Calculated properties

| Crystal | Symmetry | Case | Method | Cell volume per atom [A^3/atom] | measured |
|---|---|---|---|---|---|
| RbK₂ReO₄ | I4̄ | - | SevenNet-0 (machine-learned potential) | 21 | - |
| Cd₄PbS₅ | I4/mmm | - | PET-MAD-S 1.6 (machine-learned potential) | 22 | - |
| ordered RbMg₀.₅Zn₀.₅F₃ | Fm3̄m | - | WC | 14 | - |
| Sc₂NbSi₂ | P4/mbm | - | hybrid DFT (HSE06) | 18 | - |
| LaYV₂O₈ | I4̄ | (100) biaxial strain, ε = -1% | SevenNet-0 (machine-learned potential) | 13 | - |
| LaTaNbIr₂ | F222 | - | DFT (PBEsol) | 21 | - |
| BiSeCl | P21/m | - | DFT-LDA | 28 | - |
| Ga5P4As | Imm2 | - | DFT (r2SCAN) | 21 | - |
| LaNb₂Al₄ | I4/mmm | - | DFT (PBEsol) | 19 | - |
| ScZrV₂Bi₂ | I4mm | - | DFT (r2SCAN) | 21 | - |
| SrPdZn₄ | F4̄3m | - | DFT (PBEsol) | 17 | - |
| HgPb₂Br₄ | C2/m | - | DFT (r2SCAN) | 39 | - |
| alpha-Sr₂VO₄ | - | (001) biaxial strain, ε = +3% | DFT (PBEsol) | 13 | unstrained Sr2VO4 (I4/mmm): volume 13.22 Å³/atom (diffraction) |
| SrCd₂O₃ | Cmmm | - | DFT (PBEsol) | 16 | - |
| AgAl | Pm | - | MACE-MPA-0 (machine-learned potential) | 17 | AgAl (R-3m): volume 17.18 Å³/atom (diffraction) |
| hexagonal mercury oxide | - | uniaxial [0001] strain of +1.6% | r2SCAN+D3(BJ) | 16 | unstrained HgO (Imm2): volume 16.13 Å³/atom (diffraction) |
| Au₂AsPSe₈ | P1 | - | PET-MAD-S 1.6+D3(BJ) (machine-learned potential) | 29 | - |
| TiSnS₄ | P222₁ | - | SOGGA | 25 | - |
| Pb₂MgS₂Se | I4/mmm | - | DFT (r2SCAN) | 25 | - |
| HgZn3S2Se2 | P3m1 | - | Stillinger-Weber (force field) | 23 | - |
| rutile tin(IV) oxide | - | (100) biaxial strain, ε = -0.75% | DFT (PBEsol) | 12 | unstrained SnO2 (P42/mnm): volume 11.91 Å³/atom (diffraction) |
| dimagnesium titanate | Pbam | - | PET-MAD-S 1.6 (machine-learned potential) | 10 | - |
| SrAgIn2Ge | I4mm | - | MS-B86bl | 25 | - |
| δ-Sb₂Te | - | (101̄0) biaxial strain, ε = -0.75% | rVV10 | 33 | - |